trigonal ZnMg3Si2O8 (space group P-3m1, #164)
functional: GGA-PBEsol
ΔHf: -2.64 eV atom⁻¹

orthorhombic Ta3CN2 (space group Amm2, #38)
functional: GGA-PBE
near-Fermi-level density of states (DOS, window half-width ≈ 0.4 eV): 0.229 states/eV per atom

monoclinic scandium aluminum nitride (Sc4AlN5) (space group C2/m, #12), neutral vacant Sc site (Va_Sc) (site 1 of 2), 30-site supercell
functional: GGA-PBE
mean outward displacement of first-shell atoms from the defect site: 0.127 angstrom
maximum host-atom displacement Δr_max: 0.164 angstrom

monoclinic ScSb3Se2Te4 (space group Pm, #6), sheet, 2-layer
functional: DFT-LDA
remark: doubtful
valence band maximum below the vacuum level: 5.48 eV

cubic iridium oxide (IrO2) (space group Pa-3, #205), (001) slab, 4.9 Å thick
functional: GGA-PBE
near-Fermi-level density of states (DOS, window half-width ≈ 0.2 eV): 0.795 states/eV per atom

CSi3 (space group R3m)
functional: r²SCAN
near-Fermi-level density of states (DOS, window half-width ≈ 0.2 eV): 0.200 states/eV per atom
average band velocity magnitude at EF: 8.140 10⁵ m/s

Ge4SiC3 (space group P3m1)
functional: GGA-PBE
V/N: 14.5 Å3/atom

tetragonal Zn2SSe (space group P-4m2, #115), As dopant on a S site (As_S), 1 in every 8 substituted
functional: GGA-PBE
a-axis length: 3.962 angstrom
unit-cell parameter c: 5.595 angstrom
mean dopant-site bond length (CN = 4): 2.420 angstrom
volume change per atom: 0.771 %

beta-Si3N4(0001), 4.4 Å thick
functional: PBE0@PBE
calculated bandgap: 3.41 eV
experiment: bulk Si3N4 (amorphous): band gap 5.0 eV (stoichiometric)

monoclinic ZrHfS2Te2 (space group Pm, #6)
functional: optB88-vdW
remark: doubtful: it includes the strain energy of another functional's geometry
ΔHf: -1.35 eV atom⁻¹

hexagonal Al4B4N4As3P (space group P-6m2, #187)
functional: r2SCAN+rVV10
remark: doubtful: it includes the strain energy of another functional's geometry
ΔHf: -0.41 eV atom⁻¹

rock-salt MgS
functional: PET-OMat-S (machine-learned potential)
max. Γ phonon freq. (computed cell): 294.9 cm^-1

trigonal PtHfSe3Te (space group P3m1, #156), Ti dopant on a Hf site (Ti_Hf), 1 in every 4 substituted
functional: GGA-PBE
near-Fermi-level density of states (DOS, window half-width ≈ 0.4 eV): 0.289 states/eV per atom

monoclinic ZrHfSe2Te2 (space group P2/m, #10), neutral Hf antisite on the Zr site (Hf_Zr), 24 atoms per supercell, pure elements as reference
functional: DFT-LDA
remark: doubtful: it includes the strain energy of another functional's geometry
formation enthalpy: 0.24 eV

rhombohedral ZnSiN2(11-20) (space group R3m, #160), 6.1 Å thick
functional: GGA-PBEsol
average nearest-neighbor distance: 1.753 angstrom
slab thickness between the outermost nuclei: 5.273 angstrom
minimum distance between any two atoms: 1.646 angstrom

In3GaP4 (space group P-43m)
functional: PBE+D3
calculated bandgap: 0.63 eV
experiment: In0.75Ga0.25P (P63mc): band gap 1.6 eV (nanostructure, 10 K, photoluminescence assigned to band-to-band emission)

monoclinic hafnium zirconium sulfide (HfZrS4) (space group P2/m, #10), neutral Zr antisite on the Hf site (Zr_Hf), 24-site supercell
functional: r2SCAN+D3(BJ)
calculated widest band gap in the vicinity of the Fermi level: 1.186 eV
calculated highest occupied to lowest unoccupied eigenvalue gap: 1.186 eV

trigonal lead silicide (PbSi11) (space group P3m1, #156), As dopant on a Si site (As_Si) (site 5 of 11), 1 in every 44 substituted
functional: GGA-PBE
near-Fermi-level density of states (DOS, window half-width ≈ 0.4 eV): 0.147 states/eV per atom

tetragonal copper oxide (CuO) (space group P42/mmc, #131), (101) slab, 7.7 Å thick
functional: RPBE
E_vac − EF: 5.31 eV
experiment: CuO (C2/c): work function 5.34 eV (photoemission)

rhombohedral Co-Fe compound CoFe(11-20) (space group R-3m, #166), 8.9 Å thick
functional: GGA-PBE
magnetic moment: 2.17 μB per atom

rhombohedral indium gallium selenide (InGaSe2) (space group R3m, #160), sheet, 4-layer
functional: r2SCAN+SOC
remark: doubtful
E_vac − E_CBM: 4.20 eV

rhombohedral hafnium niobium carbide (Hf3NbC4) (space group R-3m, #166), neutral Nb antisite on the Hf site (Nb_Hf) (site 1 of 2), 32-site supercell
functional: r²SCAN
near-Fermi-level density of states (DOS, window half-width ≈ 0.4 eV): 0.220 states/eV per atom

B27 TiSi(010), 5.4 Å thick
functional: GGA-PBEsol
surface formation energy: 2.17 J/m²

tetragonal Zr-Au compound Zr2Au(100) (space group I4/mmm, #139), 6.6 Å thick
functional: GGA-PBE
surface formation energy: 1.64 J/m²

rhombohedral indium gallium aluminum nitride (InGaAl2N4) (space group R3m, #160)
functional: GGA-PBE
a-axis length: 3.246 angstrom
unit-cell parameter c: 32.12 angstrom

monoclinic B6P5N (space group Cm, #8), Hg dopant on a B site (Hg_B) (site 4 of 4), 1 in every 24 substituted
functional: GGA-PBEsol
remark: doubtful: the moment doesn't fit the electron count, so bands are partly filled on this k-mesh
M_tot per cell: 0.856 μB
highest spin magnetic moment among all atomic sites: 0.100 μB

trigonal Ta4CN (space group P-3m1, #164), S dopant on a C site (S_C), 1 in every 4 substituted
functional: MACE-MPA-0 (machine-learned potential)
ΔE_sub: 1.05 eV

tetragonal hafnium tantalum tungsten carbide (Hf6TaWC8) (space group I4/mmm, #139)
functional: r²SCAN
near-Fermi-level density of states (DOS, window half-width ≈ 0.4 eV): 0.230 states/eV per atom
mixing enthalpy with respect to P4/mmm Hf3TaC4 and P4/mmm Hf3WC4: -3.495 meV/atom

monoclinic SiC (space group Cm, #8), neutral vacant C site (Va_C) (next to 3 C), 30-site supercell
functional: r²SCAN
remark: doubtful
near-Fermi-level density of states (DOS, window half-width ≈ 0.4 eV): 0.167 states/eV per atom

NiAs-type SnIr(11-20), 8.1 Å thick
functional: GGA-PBEsol
E_vac − EF: 4.74 eV

orthorhombic CSi2(100) (space group Imm2, #44), 8.0 Å thick
functional: non-SCC DFTB (tight binding)
surface formation energy: 1.66 J/m²

rhombohedral scandium indium oxide (ScInO3) (space group R32, #155), neutral vacant Sc site (Va_Sc), 40 atoms per supercell, pure elements as reference
functional: DFT-LDA
remark: doubtful: it includes the strain energy of another functional's geometry
formation enthalpy: 14.33 eV